tetragonal KNa2BN2 in I4/mmm was studied in HSE, where its calculated band gap equals 3.09 eV.
Within HSE, Cu3InCl6 in P31m is found to have a calculated band gap of 2.01 eV.
Measurements on CdSiP2 (I-42d) find a band gap of 2.1 eV (single crystal). Within an optimally tuned hybrid with spin-orbit coupling, orthorhombic cadmium silicon phosphide in Pca2_1 is found to have a calculated band gap of 2.30 eV.
orthorhombic Ga8P6Se2S in C222_1 was studied in DD-RSH-CAM with spin-orbit coupling, where its calculated band gap equals 2.60 eV.
Cs2NaSbF6 in R3m was studied in r²SCAN, where its calculated band gap equals 3.89 eV.
Within HSE, Li2ZnF4 in I-42m is found to have a calculated band gap of 7.48 eV.
Na3LuTiO5 in C2 was studied in DD-r²SCANH with spin-orbit coupling, where its calculated band gap equals 6.23 eV.
monoclinic Al4CrO5(OH)5 in Cm was studied in r²SCAN+rVV10, where its calculated band gap equals 3.84 eV.
Within HSE, rhombohedral Rb2Na3Nb5O15 in R3c is found to have a calculated band gap of 3.86 eV.
Within r²SCAN+rVV10, monoclinic CaLu2Te4 in P2/m is found to have a calculated band gap of 0.86 eV.
KLaSe2 in R-3m was studied in r²SCAN+rVV10, where its calculated band gap equals 2.58 eV.
As measured, Ag2BiI5 (alloy, R-3m) has a band gap of 1.82 eV (film, UV-vis absorption). Within HSE, tetragonal Ag2BiI5 in I4/m is found to have a calculated band gap of 1.07 eV.